Computed values

Q: What does rev-vdW-DF2 give for 3R graphite (carbon) (started as R-3m (form 2))?
A: The mean atomic volume is 9 A^3/atom.
Measurements on it find a volume of 8.74 Å³/atom (diffraction).

Task: estimate the LDA result for Cd$_{6}$Se$_{5}$Te [No. 8] (+1.6% biaxial strain in the (100) plane).
Answer: E$_{strained}$ − E$_{unstrained}$ 3.037 meV atom⁻¹ and mean in-plane stress σ$_{∥}$ (positive = tensile) 1.173 GPa

Q: What does Stillinger-Weber (force field) give for Cd$_{2}$SeTe [No. 156] (-1.5% biaxial strain in the (11-20) plane)?
A: The mean atomic volume is 30 A^3/atom.

Task: estimate the SevenNet-l3i5 (machine-learned potential) result for HfWO$_{5}$ (hafnium tungsten oxide) [No. 31].
Answer: mean atomic volume 15 A^3/atom

Q: What does GW (G0W0@PBE) give for Al4SbP3 [P-43m] (-1% uniaxial strain along [001])?
A: The theoretical smallest direct gap is 1.113 eV.

Q: What does PBEsol give for Al$_{3}$AsPSb [No. 8] (+3% biaxial strain in the (001) plane)?
A: The frequency of the lowest Γ-point optical mode (negative values denote imaginary frequencies) is 78.60 cm-1.

Q: What does SevenNet-l3i5 (machine-learned potential) give for KLaHf$_{2}$O$_{6}$ (potassium lanthanum hafnium oxide) [No. 25] (remark: without LO-TO splitting)?
A: The highest-frequency Γ mode without LO–TO splitting is 740 cm-1.

Q: What does PBE give for TiAl$_{3}$C$_{3}$ (titanium aluminum carbide) [No. 194] (-2% biaxial strain in the (0001) plane)?
A: The lattice strain perpendicular to the (0001) planes is 1.138 %.

Q: What does revPBE+D3(BJ) give for gray antimony (Sb)?
A: The mean atomic volume is 29 A^3/atom.
In the lab, it shows a volume of 29.99 Å³/atom (78 K, diffraction).

Task: estimate the PBE result for InScN$_{2}$ (indium scandium nitride) [No. 156].
Answer: bulk modulus 130 GPa

Q: What does PBE give for MgCdTe$_{2}$ (magnesium cadmium telluride) [No. 123] (-1.5% uniaxial strain along [001])?
A: The frequency of the lowest Γ-point optical mode (negative values denote imaginary frequencies) is 23.88 cm-1.

Q: What does PBEsol give for CaZrSi$_{2}$ (calcium zirconium silicide) [No. 38] (+1% biaxial strain in the (001) plane)?
A: The longest Zr bond length in the first coordination shell is 3.020 angstrom and the lattice strain perpendicular to the (001) planes is -0.495 %.

Task: estimate the HSE06 result for LaScY$_{2}$O$_{6}$ (lanthanum scandium yttrium oxide) [No. 146].
Answer: theoretical smallest direct gap 6.049 eV

Task: estimate the r2SCAN result for SrCo$_{2}$Ge$_{2}$ (strontium cobalt germanide) [No. 139].
Answer: DOS near E$_{F}$ (about ±0.2 eV) 0.364 states/eV per atom

Task: estimate the PBE result for HfWTi2Si4 [Pm].
Answer: formation energy -0.6 eV per atom

Q: What does optB88-vdW give for GeSbScSe$_{5}$Sn [No. 156] (-1% biaxial strain in the (0001) plane)?
A: The theoretical E$_{gap}$ is 0.4 eV.

Q: What does vdW-DF-cx give for lithium niobate (LiNbO$_{3}$) [No. 12]?
A: The theoretical E$_{gap}$ is 3.4 eV.
In experiments on LiNbO3 (R3c), the optical gap is 3.91 eV (UV absorption edge at an absorption coefficient of 20 cm-1).

Q: What does LDA give for MgLaInO$_{4}$ (magnesium lanthanum indium oxide) [No. 107]?
A: The theoretical smallest direct gap is 1.573 eV.

Task: estimate the r2SCAN+D3(BJ) result for Pt$_{2}$S$_{2}$SeTe [No. 12].
Answer: mean atomic volume 22 A^3/atom

Task: estimate the LDA result for RbNaPb$_{2}$Br$_{6}$ (rubidium sodium lead bromide) [No. 123] (on the lattice of RbNaPb2Cl6).
Answer: average distance from each atom to its closest neighbor 2.968 angstrom and average Br-site bond length (2 nearest neighbors) 2.749 angstrom

Q: What does PBEsol give for AlLaO$_{6}$SrTi [No. 216]?
A: The VRH shear modulus G is 121.0 GPa, the VRH-averaged elastic modulus E is 300.8 GPa, the stiffness matrix element C11 is 337.6 GPa, the stiffness matrix element C12 is 123.2 GPa and the stiffness matrix element C44 is 131.3 GPa.

Task: estimate the PBE+D3(BJ) result for Ga$_{5}$Al$_{3}$Te$_{8}$ (gallium aluminum telluride) [No. 156].
Answer: theoretical E$_{gap}$ 0.3 eV

Task: estimate the PBEsol result for MgHfTiO$_{5}$ (magnesium hafnium titanium oxide) [No. 38] (-2.4% uniaxial strain along [001]) (remark: doubtful).
Answer: m$_{e}$* 3.04 mₑ

Task: estimate the HSE06@PBE result for CsInOS [Pmm2] (at 3 GPa).
Answer: theoretical smallest direct gap 1.610 eV

Task: estimate the RPBE result for the Fe-Pb compound Fe$_{3}$Pb [No. 225].
Answer: total magnetic moment per atom 1.7 μB/atom

Q: What does MACE-MPA-0 (machine-learned potential) give for GeHfSi [No. 3] (at 8 GPa)?
A: The mean atomic volume is 16 A^3/atom.

Q: What does PBE+D3(BJ) give for GaIn$_{3}$SSe$_{3}$ [No. 156] (+0.5% biaxial strain in the (0001) plane)?
A: The theoretical smallest direct gap is 0.350 eV.

Task: estimate the PBE+U result for BaNiGaF$_{7}$ (barium nickel gallium fluoride) [No. 15].
Answer: mean atomic volume 14 A^3/atom

Task: estimate the PW91 result for a two-dimensional structure of bismuth sulfide (Bi$_{2}$S$_{3}$).
Answer: theoretical E$_{gap}$ 1.1 eV

Task: estimate the HSE03 result for O$_{6}$Si$_{2}$Sn [No. 5].
Answer: theoretical smallest direct gap 5.220 eV

Task: estimate the PBEsol result for As$_{2}$Cd$_{4}$Se [No. 187].
Answer: formation energy -0.1 eV per atom

Task: estimate the PBE+D3 result for lithium hydroxide (LiOH) [No. 129] (+1.5% uniaxial strain along [100]).
Answer: E$_{strained}$ − E$_{unstrained}$ 0.365 meV atom⁻¹ and uniaxial normal stress (compression negative) 0.926 GPa